Calculated properties

Formula & Space group & Case & experiment & Theory & Remark & Result \\
\hline
ordered GeS$_{0.5}$Se$_{0.5}$ & #26 & freestanding sheet, 2 layers thick & GeS0.5Se0.5 (alloy, Pnma): ionisation energy 5.6 eV (XPS) & LDA & doubtful & ionization potential 4.83 eV \\
HfSn3O8 & P2/m & Ga substituting for Sn (site 2 of 2), 1 in 6 & - & PBE & - & substitution energy 1.60 eV \\
lithium tantalum niobium oxide Li$_{2}$TaNbO$_{6}$ & #38 & (010) facet, t$_{film}$ = 10.0 Å & - & LDA & doubtful: it includes the strain energy of another functional's geometry & surface energy 0.42 J/m2 \\
Sc$_{2}$PtCdZn$_{2}$ intermetallic & #38 & - & - & PBEsol & - & formation energy -0.56 eV/atom \\
vanadium chromium selenide VCrSe$_{2}$ & #164 & (10$\bar{1}$0) facet, t$_{film}$ = 6.3 Å & - & vdW-DF-cx & not the ground state & magnetic moment 0.95 μB/atom \\
gallium aluminum antimonide GaAl$_{2}$Sb$_{3}$ & #44 & - & - & PBEsol & - & lattice constant a 4.348 Å; lattice constant b 13.05 Å; lattice constant c 6.150 Å \\
FeSi-type OsSi & P213 & - & band gap 0.34 eV (direct) & HSEsol & - & theoretical smallest direct gap 1.204 eV \\
Cu$_{2}$Al$_{3}$ intermetallic & #2 & neutral nitrogen interstitial defect, Cu-rich environment, 35 atoms per supercell & - & PET-OMAD-S (machine-learned potential) & - & formation energy -0.76 eV \\
HfZrTiN3 & Imm2 & (010) surface, 4.5 Å film & - & PBE & - & density of states within about 0.2 eV of the Fermi level 0.563 states/eV per atom \\
Ca4AsSbO & I4mm & - & - & PBEsol & - & bulk modulus 54 GPa \\
bismuth bromide BiBr$_{3}$ & #12 & - & - & PBE+D3(BJ) & - & shear modulus (Hill average) 5.30 GPa; Young's modulus (Hill average) 13.64 GPa \\
ordered Al$_{0.25}$Ga$_{0.75}$N & #221 & - & - & PBE & doubtful: it includes the strain energy of another functional's geometry & energy of mixing from AlN and GaN in the Fm-3m structure 27.47 meV/atom \\